Calculated properties

TiMoRe2 (Fm-3m) (-1% biaxial strain in the (110) plane) was studied in PET-OMat-S (machine-learned potential), where its volume equals 15.1 A^3/atom.
monoclinic V3NbO8 (C2/m, #12) was studied in DFT-PBEsol, where its volume equals 10.2 A^3/atom.
orthorhombic hafnium zirconate (Pmmn, #59) (-0.5% [100] uniaxial strain) was studied in PET-OMat-S+D3(BJ) (machine-learned potential), where its volume equals 11.1 A^3/atom.
Within PBE+U, orthorhombic TiCo2O5 (Cmcm, #63) is found to have a volume of 10.3 A^3/atom.
orthorhombic TaPb2ScO6 (Amm2, #38) (under biaxial strain of +3.6% in the (010) plane) was studied in SevenNet-l3i5 (machine-learned potential), where its volume equals 14.9 A^3/atom.
Within PET-MAD-S 1.6 (machine-learned potential), C15 Laves phase Pd2Ba (Fd-3m, #227) (under biaxial strain of +1.6% in the (001) plane) is found to have a volume of 21.6 A^3/atom.
Within SevenNet-0 (machine-learned potential), trigonal ZrSi2C3 (P3m1, #156) is found to have a volume of 12.3 A^3/atom.
Si2CN4 (Aea2) was studied in DFT-PBEsol, where its volume equals 13.4 A^3/atom.
Within PET-OMat-S (machine-learned potential), Cs2Pb2Br3I3 (Pmmm) is found to have a volume of 47.9 A^3/atom.
cubic Cu2AuGd3 (Fd-3m, #227) was studied in PBE+U, where its volume equals 22.4 A^3/atom.
Measurements on unstrained Sc3BSn (Pm-3m) find a volume of 19.10 Å³/atom (diffraction). Within DFT-PBEsol, Sc3BSn (Pm-3m) (+2% uniaxial strain along [111]) is found to have a volume of 19.7 A^3/atom.
Within rev-vdW-DF2, trigonal HfSSe (P-3m1, #164) (external pressure of 4 GPa) is found to have a volume of 21.6 A^3/atom.